{"formula": "Mg-La-Y-Al compound MgLaYAl", "sg": "#215", "xc": "HSE", "DOS near EF (about ±0.4 eV) [states/eV per atom]": 0.567}
{"formula": "Y5Ti3Sb8", "sg": "R-3m", "xc": "r²SCAN", "DOS near EF (about ±0.4 eV) [states/eV per atom]": 0.635}
{"formula": "Fe-Zn compound Fe3Zn", "sg": "#166", "case": "spin polarization neglected", "xc": "r²SCAN", "DOS near EF (about ±0.4 eV) [states/eV per atom]": 1.443, "ΔE relative to the FM-initialized calculation [meV per Fe atom]": 724.0}
{"formula": "FeGaO4 (iron gallium oxide)", "sg": "#14", "xc": "GGA-PBEsol", "remark": "not the ground state", "DOS near EF (about ±0.4 eV) [states/eV per atom]": 0.357, "spin polarization near the Fermi level [%]": -11.14, "maximum spin magnetic moment on a single atom [Bohr magnetons]": 2.075}
{"formula": "VSi2C3", "sg": "#156", "case": "external pressure of 6 GPa", "xc": "r²SCAN", "DOS near EF (about ±0.4 eV) [states/eV per atom]": 0.224}
{"formula": "Cu-In-Sn compound Cu12In3Sn", "sg": "#123", "xc": "HSEsol", "DOS near EF (about ±0.4 eV) [states/eV per atom]": 0.232}
{"formula": "PtNi", "sg": "R-3m", "case": "spins ferromagnetic", "xc": "LDA", "DOS near EF (about ±0.4 eV) [states/eV per atom]": 1.515, "spin polarization near the Fermi level [%]": -40.25, "maximum spin magnetic moment on a single atom [Bohr magnetons]": 0.652, "measured": "Ni0.5Pt0.5 (alloy, Fm-3m): ordered moment 0.28 μB (for Ni, magnetic diffuse neutron scattering)"}
{"formula": "MnCoC2 (manganese cobalt carbide)", "sg": "#38", "case": "external pressure of 6 GPa", "xc": "SCAN", "DOS near EF (about ±0.4 eV) [states/eV per atom]": 0.418}
{"formula": "Co4CuSe8 (cobalt copper selenide)", "sg": "#216", "case": "(111) in-plane biaxial strain of +1%", "xc": "LDA", "DOS near EF (about ±0.4 eV) [states/eV per atom]": 0.597}
{"formula": "Cu2AuGeTe4", "sg": "#42", "xc": "TASK", "DOS near EF (about ±0.4 eV) [states/eV per atom]": 0.410}
{"formula": "VRbS2O8", "sg": "#12", "xc": "GGA-PBEsol", "DOS near EF (about ±0.4 eV) [states/eV per atom]": 0.273, "spin polarization near the Fermi level [%]": 100, "maximum spin magnetic moment on a single atom [Bohr magnetons]": 1.849}
{"formula": "Al4Zr2C5 (aluminum zirconium carbide)", "sg": "#166", "case": "(10-10) in-plane biaxial strain of +1.5%", "xc": "r²SCAN", "DOS near EF (about ±0.4 eV) [states/eV per atom]": 0.152, "E(ε) − E(0) [meV per atom]": 6.832, "direction-averaged in-plane stress σip (positive for tension) [GPa]": 6.021}
{"formula": "Ga2In4N3As3", "sg": "#156", "case": "(0001) in-plane biaxial strain of +1.5%", "xc": "HSE", "DOS near EF (about ±0.4 eV) [states/eV per atom]": 0.082}
{"formula": "W3NbS3Se5", "sg": "#156", "case": "(0001) in-plane biaxial strain of -1%", "xc": "r²SCAN+D3(BJ)", "DOS near EF (about ±0.4 eV) [states/eV per atom]": 0.251, "E(ε) − E(0) [meV per atom]": 3.424, "direction-averaged in-plane stress σip (positive for tension) [GPa]": -2.612}
{"formula": "Pt-Co-Ni-Cu compound Pt4CoNiCu8", "sg": "#10", "xc": "r²SCAN", "DOS near EF (about ±0.4 eV) [states/eV per atom]": 0.484, "spin polarization near the Fermi level [%]": -27.87, "maximum spin magnetic moment on a single atom [Bohr magnetons]": 1.959}
{"formula": "Cu4AlInS6", "sg": "Cm", "case": "+2% uniaxial strain along [001], other dimensions held", "xc": "r²SCAN+SOC", "DOS near EF (about ±0.4 eV) [states/eV per atom]": 0.542}
{"formula": "Ge3Sc2Se3Te3", "sg": "#160", "case": "(0001) in-plane biaxial strain of +1.2%", "xc": "LDA", "DOS near EF (about ±0.4 eV) [states/eV per atom]": 0.248}
{"formula": "Pt2Mo2Se5Te3", "sg": "#6", "case": "constrained to the Hf2Pt2Se5Te3 lattice", "xc": "rev-vdW-DF2", "DOS near EF (about ±0.4 eV) [states/eV per atom]": 0.680, "spin polarization near the Fermi level [%]": 2.08, "maximum spin magnetic moment on a single atom [Bohr magnetons]": 0.707}
{"formula": "Ir5NiSe8 (iridium nickel selenide)", "sg": "#216", "xc": "r²SCAN", "DOS near EF (about ±0.4 eV) [states/eV per atom]": 0.521}
{"formula": "Hf3Ta2WN6 (hafnium tantalum tungsten nitride)", "sg": "#156", "case": "-3% [11-20] uniaxial strain", "xc": "LDA", "DOS near EF (about ±0.4 eV) [states/eV per atom]": 0.297}
{"formula": "Hf2Zr6ON", "sg": "I4/mmm", "xc": "r²SCAN", "DOS near EF (about ±0.4 eV) [states/eV per atom]": 0.757}
{"formula": "Mg-Zr-Pt compound MgZr2Pt9", "sg": "#123", "case": "(110) in-plane biaxial strain of +2%", "xc": "HSEsol", "DOS near EF (about ±0.4 eV) [states/eV per atom]": 0.430, "E(ε) − E(0) [meV per atom]": 16.55, "direction-averaged in-plane stress σip (positive for tension) [GPa]": 8.308}
{"formula": "Zr2W2S5Se3", "sg": "#156", "xc": "optB88-vdW", "DOS near EF (about ±0.4 eV) [states/eV per atom]": 0.343}
{"formula": "Zn3Ni2CoIr3Y6", "sg": "#44", "xc": "r²SCAN", "DOS near EF (about ±0.4 eV) [states/eV per atom]": 0.611}
{"formula": "Ru-Au-Cd-In compound RuAuCd2In2", "sg": "#123", "xc": "LDA", "remark": "doubtful", "DOS near EF (about ±0.4 eV) [states/eV per atom]": 0.540}
{"formula": "Y-Ru-Pb compound YRu4Pb6", "sg": "#121", "case": "constrained to the YRu4Sn6 lattice", "xc": "GGA-PBEsol", "DOS near EF (about ±0.4 eV) [states/eV per atom]": 0.622}
{"formula": "Sr-Cu-Al-Ga compound Sr4Cu6AlGa", "sg": "#42", "case": "constrained to the Sr4Au6AlGa lattice", "xc": "HSE", "DOS near EF (about ±0.4 eV) [states/eV per atom]": 0.497}
{"formula": "ZnTi2O4 (zinc titanium oxide)", "sg": "#63", "case": "constrained to the ZnAl2O4 lattice", "xc": "r²SCAN", "DOS near EF (about ±0.4 eV) [states/eV per atom]": 0.329}
{"formula": "MgCu5O6 (magnesium copper oxide)", "sg": "#99", "case": "external pressure of 3 GPa", "xc": "vdW-DF", "DOS near EF (about ±0.4 eV) [states/eV per atom]": 0.410}
{"formula": "ZrVN2 (zirconium vanadium nitride)", "sg": "#156", "xc": "r²SCAN", "DOS near EF (about ±0.4 eV) [states/eV per atom]": 0.576}
{"formula": "HfTaW2O8 (hafnium tantalum tungsten oxide)", "sg": "#12", "xc": "r²SCAN", "remark": "doubtful: the cells may be in different spin or electronic states, so their differences needn't come from the stated change", "DOS near EF (about ±0.4 eV) [states/eV per atom]": 0.545}
{"formula": "simple hexagonal elemental silicon", "case": "initially P6/mmm", "xc": "vdW-DF-cx", "DOS near EF (about ±0.4 eV) [states/eV per atom]": 0.380}